crystal  space group  case  theory  remark  result  measured
PdPt7Si4  No. 121  -  PBEsol  without LO-TO splitting  highest zone-center phonon 436 cm⁻¹  -
Al3NP2  P3m1  -  optB88-vdW  -  formation energy -0.81 eV per atom  -
MgRhCu2  P4/mmm  -  r²SCAN  -  volume 13.2 Å³ per atom  -
TaWMo2N4  No. 38  -  r²SCAN  -  density 12.36 g/cm³; mean distance to the nearest neighbour 2.174 Å; lattice constant a 2.865 Å; lattice constant b 5.757 Å; lattice constant c 9.979 Å; mean distance from the N site to its 6 nearest neighbours 2.195 Å  -
HfMoSi2C4  No. 156  biaxial ε∥ = -1%, (0001) plane  r²SCAN  doubtful: the average over energy may be far from the value at the Fermi level itself, and can even change the other way  density of states within about 0.2 eV of the Fermi level 0.391 states/eV per atom  -
Ag3SO4F  No. 215  at 4 GPa  PBEsol+D3(BJ)  -  lowest optical phonon at the zone centre (negative if imaginary) -32.97 cm⁻¹  -
Cu2HgTiTe4  No. 121  -  PET-OMAD-S (machine-learned potential)  -  lowest optical phonon at the zone centre (negative if imaginary) 26.24 cm⁻¹  -
Cs2MgI2Br2  No. 139  -  HISS  -  computed band gap 4.66 eV  -
BaSbAsO6  P312  at 8 GPa  r²SCAN  -  lowest optical phonon at the zone centre (negative if imaginary) 113.6 cm⁻¹  -
Cs2SeI4  I4/mmm  +1.5% biaxial strain in the (001) plane  PBEsol  -  lowest optical phonon at the zone centre (negative if imaginary) 15.23 cm⁻¹; mean electronic relative permittivity 3.906; long-wavelength refractive index (mean over directions) 1.976  -
Ti2PdN  No. 160  -  OFR2  -  density of states within about 0.2 eV of the Fermi level 0.797 states/eV per atom; mean Fermi velocity 2.338 10⁵ m/s  -
iron monosilicide (FeSi)  No. 221  -  PBEsol  without LO-TO splitting  highest zone-center phonon 331 cm⁻¹  FeSi (cubic B20, P213): highest zone-centre phonon 436 cm⁻¹ (Raman scattering)
Ta2CrIr  No. 123  biaxial ε∥ = -3.6%, (001) plane  r²SCAN  -  volume 14.9 Å³ per atom  -
Sr2Ni2Si5Ge  No. 38  at 6 GPa  optB88-vdW  -  volume 16.8 Å³ per atom  -
Hf2WPd  No. 65  -  r²SCAN  -  computed band gap 0.00 eV  -
Hg5Se4Te  No. 160  -  HSE06  -  computed band gap 0.00 eV  -
KLiBe2As2  No. 164  -  mBEEF  -  electron effective mass 0.56 electron masses  -
SrCu2GaSn  No. 44  -  PET-MAD-S 1.6 (machine-learned potential)  -  volume 20.3 Å³ per atom  -
La2RhPd  No. 38  -  HSE06  -  volume 24.6 Å³ per atom  -
LuScCu2O2Te2  P4mm  on the lattice of LuScCu2O2Se2  MACE-MPA-0 (machine-learned potential)  -  lowest optical phonon at the zone centre (negative if imaginary) 64.26 cm⁻¹  -
AlIn3  P63/mmc  -  r²SCAN  -  density of states within about 0.4 eV of the Fermi level 0.445 states/eV per atom; highest zone-centre vibration of the computed cell 143.4 cm⁻¹  -
ZrPd4Pt4  Cm  -  EAM (force field)  -  volume 15.7 Å³ per atom  -
LaGeNO2  No. 74  -  DD-r²SCANH  -  computed smallest direct gap 2.349 eV  -
Hf2FeCu  No. 225  -  r²SCAN  -  density of states within about 0.2 eV of the Fermi level 0.661 states/eV per atom; mean Fermi velocity 3.905 10⁵ m/s; spin polarisation near the Fermi level -4.95 %; largest spin moment on one atom 1.528 μB  -
BaGaAlS4  No. 125  -  HSE06  -  computed band gap 3.84 eV  -
WReS3Te  P3m1  -  BEEF-vdW  -  volume 20.7 Å³ per atom  -
K2HgSe  No. 225  -  evGW0@r²SCAN  -  computed smallest direct gap 2.907 eV  -
L12 Pt3Sn  -  -  HSE06  -  volume 16.2 Å³ per atom  volume 16.00 Å³/atom (diffraction)
ReNi5  P-62m  -  PBEsol  -  formation energy -0.02 eV per atom  -
NbTi5C6  No. 164  -  PBEsol  -  elastic constant C33 502.4 GPa; elastic constant C44 202.2 GPa; Poisson's ratio (Hill average) 0.216; longitudinal speed of sound in a polycrystal 9.809 km/s; transverse speed of sound in a polycrystal 5.904 km/s; elastic Debye temperature 899.5 K  -
K2CaIBr3  No. 8  uniaxial strain ∥ [010]: +3%, transverse dimensions constant  r²SCAN  -  lowest optical phonon at the zone centre (negative if imaginary) 40.47 cm⁻¹; mean electronic relative permittivity 2.842; long-wavelength refractive index (mean over directions) 1.686  -
InPS3  Cmc21  -  rVV10  -  formation energy -0.37 eV per atom  -